* trigonal selenium (P3221): PET-OMAD-S+D3(BJ) (machine-learned potential) (remark: without LO-TO splitting) highest zone-center phonon frequency 219 cm⁻¹ [expt.: highest zone-centre phonon 237 cm⁻¹ (trigonal, A1 Raman)]
* Ga2BP2Sb (P3m1): RPBE density of states within about 0.2 eV of the Fermi level 0.109 states/eV per atom
* Pb2SeTe (R-3m): GFN1-xTB (tight binding) (remark: without LO-TO splitting) highest zone-center phonon frequency 168 cm⁻¹
* Ba2CaB2O6 (C2/m), biaxial ε∥ = -3%, (001) plane: AM05 calculated band gap 4.2 eV
* MoGeSi (I4mm), biaxial ε∥ = -2%, (001) plane: r²SCAN density of states within about 0.2 eV of the Fermi level 0.105 states/eV per atom
* trigonal kalsilite (KAlSiO4): AM05 volume 15 Å³ per atom [expt.: volume 14.32 Å³/atom (diffraction)]
* PtLiAu2 (P2/m): GGA-PBEsol mean distance from the Li site to its 12 nearest neighbours 2.804 Å
* HfZr2VSe8 (R3m), at a pressure of 4 GPa: GGA-PBEsol calculated band gap 0.0 eV